1. Ta2WO8 (Cm), +0.75% biaxial strain in the (001) plane: HSE06 volume 14 Å³/atom
2. monoclinic hafnium oxide: PET-OMAD-S (machine-learned potential) volume 11 Å³/atom; vs observed: volume 11.53 Å³/atom (diffraction)
3. Rh₂Cd₃AuZn₆ (#107): PBEsol volume 16 Å³/atom
4. Hf₃Ru₂Ni (#123): r2SCAN+rVV10 volume 16 Å³/atom